CaAl₂Ge₂ (P-3m1)
functional: PBEsol
volume: 21.1 Å³/atom
experimental value: volume 21.68 Å³/atom (293 K, diffraction)

YAlN2 (P3m1)
functional: PET-OMAD-S (machine-learned potential)
remark: without LO-TO splitting
top optical phonon: 700 cm-1

BaSrMgMoO₆ (F-43m), external pressure of 10 GPa
functional: r2SCAN
remark: without LO-TO splitting
top optical phonon: 863 cm-1

CsKAg₂O₄ (C2), under biaxial strain of -2% in the (001) plane
functional: HSE06
calculated band gap: 2.83 eV

RhPtZnIn (Pmmm)
functional: HSE06
energy of formation: -0.66 eV/atom

InAlB₂N₄ (Pm), using the GaAlB₂N₄ cell parameters
functional: PBEsol
calculated band gap: 2.59 eV

Sc₃Pd₂Ni (P4/mmm)
functional: r2SCAN
phonon-limited resistivity at 300 K: 11.1 μΩ cm

scheelite SrWO4 (I41/a)
functional: HSE06
density: 6.260 g/cm³
mean distance to the nearest neighbour: 1.914 Å
lattice constant a: 5.447 Å
lattice constant c: 11.99 Å
mean distance from Sr to its 8 nearest neighbours: 2.614 Å
experimental value: density 6.35 g/cm³ (scheelite, calculated from X-ray cell), a = 5.4 Å (tetragonal)

NaCuC₂ (P4/mmm), [100] axis strained uniaxially by -1%
functional: mBEEF
calculated band gap: 1.34 eV

CsRbAu2Te2Se4 (C2), +1% uniaxial strain along [100]
functional: PBEsol
volume: 31.1 Å³/atom

IrPdSi (F-43m)
functional: LDA
remark: without LO-TO splitting
top optical phonon: 374 cm-1

Al₂InBNP₃ (Cm)
functional: HSE06
calculated band gap: 0.72 eV

SrCaPI (R3m)
functional: PET-OMAD-S (machine-learned potential)
volume: 30.8 Å³/atom

CuAlSTe (I2₁2₁2₁)
functional: LDA
mean electron mass: 0.19 m_e

MgPb₂SnSe₃S (Pm)
functional: SCAN
energy of formation: -0.73 eV/atom

Ir₂CuAl (Fm-3m)
functional: HSE06
bulk modulus: 251 GPa